Calculations on Ge4SiC (space group P3m1) (under 15 GPa) with r2SCAN yield an atomic volume of 16 Å^3/atom.
With PET-OMat-S (machine-learned potential), we obtain for Fe2AlGe (space group I4/mmm) an atomic volume of 12 Å^3/atom.
With PBEsol, we obtain for NiIrCa (space group Imma) a reflectance R at λ = 589 nm of 65.72 %, an index of refraction at 589 nm of 2.398, an imaginary refractive index (589 nm) of 4.054, an index of refraction at 193 nm of 1.361 and an imaginary refractive index (193 nm) of 1.798.
With GW (G0W0 from r²SCAN), we obtain for Ca4N2HCl (space group R-3m) (lattice parameters set to Sr4N2HCl values) a calculated minimum direct band gap of 3.295 eV.
Calculations on MgSrO4 (space group C2) (+1% isotropic strain within the (100) plane) with PBEsol yield a me* of 1.31 m_0.
With PBEsol, we obtain for HgCu2SiS4 (space group I-42m) (under 2 GPa) an atomic volume of 18 Å^3/atom.
With r2SCAN, we obtain for SnPbSeTe (space group Pmm2) (+2.4% isotropic strain within the (001) plane) an atomic volume of 32 Å^3/atom.
With r²SCAN+SOC, we obtain for Sn2CuAu7Ag (space group Cm) (-2.25% [100] uniaxial strain) a calculated band-gap energy of 0.0 eV.
Calculations on Hf2Ge (space group I4/mcm) ((110) biaxial strain, ε∥ = +1.6%, ε⊥ = 0) with HSE06 yield a calculated band-gap energy of 0.0 eV. In experiments on unstrained Hf2Ge (I4/mcm), the band gap is 0 eV (metallic, no gap).
With r2SCAN, we obtain for Mg5Hg3S7Se (space group P3m1) (-2% isotropic strain within the (0001) plane) a cell length a of 4.030 Å, a c of 27.07 Å, a calculated density of 4.479 g/cm3, an average distance from each atom to its closest neighbor of 2.470 Å, a shortest bond length from Se to its first coordination sphere of 2.508 Å and a longest center-to-vertex distance in the Se coordination polyhedron of 2.642 Å.
Calculations on Ge6SSe3Te2 (space group P3m1) with GLLB-SC yield a harmonic mean of the directional hole effective masses of 0.430 m_0.
Calculations on CrAgTe4 (space group P2/m) with MACE-MPA-0 (machine-learned potential) yield a bulk modulus K of 25 GPa.
With HISS, we obtain for Ga2Cu2ZrHf (space group P-6m2) (P-6m2 site ordering, fraction of unlike pairs = 50%) a calculated band-gap energy of 0.0 eV.
Calculations on Mo2W6Ta3 (space group C2/m) with PBEsol yield an enthalpy of formation of -0.1 eV per atom.
Calculations on TlI-type SnS (+3% isotropic strain within the (001) plane) with HSE06 yield a cell length a of 4.203 Å, a unit-cell parameter b of 12.10 Å, a c of 4.026 Å, a calculated density of 4.892 g/cm3, an average distance from each atom to its closest neighbor of 2.554 Å and a shortest bond length from Sn to its first coordination sphere of 2.554 Å. In experiments on unstrained SnS (orthorhombic, Pnma), the density is 5.08 g/cm³.
With PET-OMat-S (machine-learned potential), we obtain for Ni4Nb (space group R-3m) an elastic stiffness constant C44 of 70.61 GPa, a Hill-averaged Poisson ratio of 0.366, an aggregate compressional wave velocity VP of 5.309 km/s, a vt (polycrystal) of 2.438 km/s and an elastic-constant Debye temperature TD of 352.3 K.